First-principles data

## Cs2BaMnBr6 in P-3m1, no. 164
PET-OMat-S (machine-learned potential) results
elastic constant C11: 10.91 GPa
elastic constant C12: 3.85 GPa
elastic constant C13: 1.87 GPa
elastic constant C33: 23.22 GPa
elastic constant C44: -1.59 GPa

## HfGeO4 in Cmmm
PET-OMAD-S (machine-learned potential) results
remark: without LO-TO splitting
top optical phonon: 790 cm-1

## platinum(II) sulfide (PtS) in P42/m, no. 84, +1.5% biaxial strain in the (001) plane
SevenNet-l3i5 (machine-learned potential) results
volume: 18 Å³/atom
experiment: unstrained PtS (P42/mmc): volume 18.36 Å³/atom (diffraction)

## germanium disulfide (GeS2) in Fdd2, no. 43, -1.6% uniaxial strain along [010]
HSE06 hybrid DFT results
calculated smallest direct gap: 3.554 eV
energy relative to the unstrained cell: 1.269 meV/atom
uniaxial stress, positive in tension: -0.871 GPa